Al₂PAs (R3m), pressurized to 2 GPa / GFN1-xTB (tight binding) / mean atomic volume 20.9 Å3/atom
Pd₃Au₃Sb₂ (palladium gold antimonide) (R3̄m) / MACE-MPA-0 (machine-learned potential) / mean atomic volume 18.7 Å3/atom
ZrTiN₂ (zirconium titanium nitride) (P4/mmm), biaxial ε_∥ = +1%, (110) plane / GGA-PBE / mean atomic volume 11.2 Å3/atom
Ru₂B₃ (ruthenium boride) (P6₃/mmc), biaxial ε_∥ = +1%, (0001) plane / DFT-LDA / mean atomic volume 9.3 Å3/atom [observed: unstrained Ru2B3 (P63/mmc): volume 9.36 Å³/atom (diffraction)]
PbCaFeBiO6 (F-43m) / AM05+U / largest local spin magnetic moment μ_spin 3.532 μ_B
strontium lanthanum aluminate (I4mm) / r2SCAN meta-GGA / lowest zone-center optical phonon frequency (negative if imaginary) 122.6 cm-1
barium metaplumbate (Imma), -1.5% strain applied along the [100] axis / GGA-PBE (remark: doubtful: the gap is so narrow that the bands may be inverted) / conduction-band effective mass 0.56 m0
Ba2ZrTiO6 (P4/mmm), at 16 GPa / DFT-LDA / computed minimum direct band gap 1.986 eV
Mg-Hf-Ti compound MgHfTi₂ (Pmm2), pressurized to 8 GPa / MACE-MPA-0 (machine-learned potential) / mean atomic volume 18.0 Å3/atom
Ag-Cu-Al compound AgCuAl (P3m1) / MS2 / DOS near E_F (about ±0.2 eV) 0.304 states/eV per atom / average band velocity magnitude at E_F 9.294 10⁵ m/s
AgAuV₂O₄ (silver gold vanadium oxide) (Ama2) / PBE+U / mean atomic volume 13.0 Å3/atom
Mn-Fe-Pt-Ni compound MnFePtNi₉ (P3m1) / MACE-MPA-0 (machine-learned potential) / bulk modulus 206 GPa
SrMnNO₂ (P4/mmm) / AM05 / magnetization M 0.37 μB per atom
Co-Ni-Cu compound CoNiCu (Imm2) / GGA-PBEsol / magnetization M 0.75 μB per atom
Nb-Mo-Ru-Co compound Nb₃MoRu₅Co₃ (Pmm2), +2% strain applied along the [001] axis / revTPSS / DOS near E_F (about ±0.4 eV) 1.022 states/eV per atom / E(ε) − E(0) 3.650 meV/atom / uniaxial tensile stress (negative in compression) 4.451 GPa
CaFCl (P63/mmc), +1% biaxial strain in the (11-20) plane / HSE06@PBE / computed minimum direct band gap 7.130 eV